Compound, Symmetry, System, Functional, Remark, Result, lab value
KLiCd₃O₄, Cm, -, HSE, -, calculated minimum direct energy gap 2.046 eV, -
Sb₂Se₂Te, R3̄m, -1% [0001] uniaxial strain, TASK, -, calculated minimum direct energy gap 0.959 eV, -
TlGeBiI₆, P312, -, HSE, -, calculated minimum direct energy gap 2.470 eV; harmonic average of the effective mass of holes over crystal directions 0.522 m0, -
C₆H₁₄P₄O₄Te₂, P1̄, -, SOGGA11, -, calculated minimum direct energy gap 0.745 eV, -
ordered MgSn₀.₅Si₀.₅N₂, I4̄2m, under an applied pressure of 1.5 GPa, DD-r2SCANH, -, calculated minimum direct energy gap 3.885 eV, -
Ga4Al3In3P4Sb6, Cm, -, HSE, -, calculated minimum direct energy gap 0.642 eV, -
chalcopyrite copper aluminum selenide, -, "biaxial ε∥ = +3%, (100) plane", DD-r2SCANH, -, calculated minimum direct energy gap 2.219 eV, "unstrained CuAlSe2 (chalcopyrite, I-42d): band gap 2.65 eV (110 K, direct)"
C₂₂H₁₂S₂, P2₁, -, HSE06+D3(BJ), -, calculated minimum direct energy gap 2.227 eV; harmonic average of the effective mass of holes over crystal directions 2.010 m0, -
sodium indate, R3̄m, -1.6% [11̄00] uniaxial strain, HSE, -, "calculated minimum direct energy gap 3.665 eV; strain energy per atom 2.214 meV per atom; uniaxial stress (+ tensile, − compressive) -3.325 GPa", "NaInO2 (R-3m): optical gap 3.85 eV (from a Tauc plot, at an unstated temperature, by diffuse reflectance, on a powder)"
GaBiS, C2/m, -, mBEEF, -, calculated minimum direct energy gap 0.384 eV, -
delafossite ScCuO₂, R3̄m, -, GGA-PBEsol, -, calculated minimum direct energy gap 2.214 eV, "optical gap 3.88 eV (3-layer polytype, powder, UV-vis absorption spectra)"
C₁₂H₇NO₃, P1̄, under an applied pressure of 1 GPa, MGGAC, -, calculated minimum direct energy gap 2.357 eV, -
HfSnPtS6, P3m1, -, GW (G0W0@r2SCAN), -, calculated minimum direct energy gap 2.393 eV, -
titanium disulphide, P6₃mc, -, QSGW, -, calculated minimum direct energy gap 1.369 eV, -
BeHgZn₈Se₆Te₄, C2, -, HSE, -, calculated minimum direct energy gap 1.863 eV, -
CdZn6Se7, R3m, +0.75% biaxial strain in the (0001) plane, DD-RSH-CAM, -, calculated minimum direct energy gap 2.208 eV, -
Mg₆SnO₈, Fm3̄m, -, r2SCAN0, -, calculated minimum direct energy gap 6.833 eV, -
C2H8ClNOGe, P-1, -, B3PW91, -, calculated minimum direct energy gap 5.905 eV, -
C₃H₁₂AlN, R3m, -, MS-PBEl, -, calculated minimum direct energy gap 6.206 eV, -
PbSnO3, Pnma, at 6 GPa, OFR2, -, calculated minimum direct energy gap 2.209 eV, "PbSnO3 (Fd-3m) at ambient pressure: band gap 2.8 eV (powder, UV-vis diffuse reflectance)"
barium titanium selenide, P3m1, at the lattice parameters of BaTiS₃, GGA-PBEsol, -, calculated minimum direct energy gap 0.511 eV, unstrained BaTiSe3 (P31c): band gap 0.2 eV (lowest absorption edge in polarised infrared transmission)
Mg2Cd2SeTe3, Amm2, -, r2SCANh, -, calculated minimum direct energy gap 2.210 eV; median of the optical transition energies 5.794 eV, -
Bi₇PS₁₂, Pm, -, B3LYP, -, calculated minimum direct energy gap 1.912 eV, -
C₈H₁₀N₂, P2₁/c, under an applied pressure of 4 GPa, HSE06+D3(BJ), -, calculated minimum direct energy gap 7.202 eV; harmonic average of the effective mass of holes over crystal directions 1.306 m0, -
tellurium(IV) chloride, I4₁/amd, -, PBE0@PBE, -, calculated minimum direct energy gap 4.692 eV, -
Ge₂S₃H₂, R3̄, "biaxial ε∥ = +1.5%, (0001) plane", r2SCAN+D3(BJ), -, calculated minimum direct energy gap 2.850 eV, -
wurtz-kesterite Ag₂ZnSiS₄, -, "uniaxial ε_[001] = +1.5%, ε⊥ = 0", HSE, -, "calculated minimum direct energy gap 3.030 eV; harmonic average of the effective mass of holes over crystal directions 0.887 m0; strain energy per atom 1.139 meV per atom; uniaxial stress (+ tensile, − compressive) 1.303 GPa", unstrained Ag2ZnSiS4 (Pc): optical gap 3.28 eV
CuAg₅As₂S₈, C2, under an applied pressure of 0.5 GPa, GGA-PBEsol, doubtful: the gap is so narrow that the bands may be crossed or inverted, calculated minimum direct energy gap 0.124 eV, -
bromoform (CHBr₃), P6₃, under an applied pressure of 4 GPa, vdW-DF-cx, -, calculated minimum direct energy gap 3.487 eV, -
SnC₂N₂Se₂, P1̄, -, PBE0-1/3, -, calculated minimum direct energy gap 4.149 eV, -
SiCl₂F₃I, Cmce, under an applied pressure of 0.5 GPa, LDA, -, calculated minimum direct energy gap 2.329 eV, -
RhTeCl, C2/m, +2.4% shear strain between [001] and [010], HSE06+D3, -, calculated minimum direct energy gap 1.790 eV; harmonic average of the effective mass of holes over crystal directions 1.430 m0; strain energy per atom 1.346 meV per atom; τ_shear 0.768 GPa, "unstrained RhTeCl (C2/m): band gap 0.7 eV (295 K, transmission EELS excitation onset)"